When a (001) slab of dipotassium hexabromoosmate (space group #12) (thickness t = 17.8 Å) is calculated with HSE12 (remark: doubtful: it includes the strain energy of another functional's geometry), the surface energy is 0.05 J/m².
When a F_O center (next to 1 Al, 1 Ga and 2 Sc) in ScGa2AlO6 (space group #15) (with 4.17% fluorine) is calculated with r²SCAN, the calculated widest gap near the Fermi level is 3.655 eV and the calculated gap between filled and empty levels is 0.000 eV.
We ran N12 on a Pt_Au center in Zr2AuAl2 (space group #127) (on 1 of 8 sublattice sites) and found that its density of states within about 0.4 eV of the Fermi level is 0.440 states/eV per atom.
When Zn substituting for Ag in AgNCO (space group Cmcm) (12.5% Zn) is calculated with r²SCAN+D3(BJ), the calculated widest gap near the Fermi level is 1.840 eV and the calculated gap between filled and empty levels is 0.000 eV. Experiment gives undoped AgNCO (Cmcm) an optical gap of 4.0 eV (optical).
When Re substituting for Sc in rock-salt ScN (space group Fm-3m) (6.25% Re) is calculated with GGA-PBEsol, the density of states within about 0.4 eV of the Fermi level is 0.165 states/eV per atom, the spin polarisation near the Fermi level is -0.43 %, the net spin moment of the cell is 1.967 μB and the largest spin moment on one atom is 0.740 μB.
We ran GGA-PBEsol on MnFe2Al (space group #216) (remark: doubtful) and found that its density of states within about 0.4 eV of the Fermi level is 0.872 states/eV per atom, its spin polarisation near the Fermi level is 16.63 % and its largest spin moment on one atom is 2.178 μB.
We ran r²SCAN on a P_S center (site 2 of 3) in La3AgSnS7 (space group #173) (on 1 of 14 sublattice sites) and found that its calculated gap between filled and empty levels is 0.653 eV.
We ran r²SCAN on Ca3Al2Si2 (space group Immm) and found that its energy of formation is -0.50 eV per atom.
We ran SOGGA on Ti substituting for Hf in Hf3VC4 (space group Pm-3m) (1 in 12) and found that its density of states within about 0.4 eV of the Fermi level is 0.354 states/eV per atom.
We ran HSE on a (100) slab of Pt2Ni (space group #139) (thickness t = 4.1 Å) (remark: doubtful) and found that its work function is 4.68 eV.
When a V_Zn[0] center in CdZn2STe2 (space group #21) (24-atom cell, chemical potentials of the pure elements) is calculated with GGA-PBEsol, the defect formation energy is 1.63 eV.
We ran r²SCAN+D3(BJ) on Sb2S2Te (space group #166) and found that its hole mass (harmonic mean over directions) is 0.411 m_e.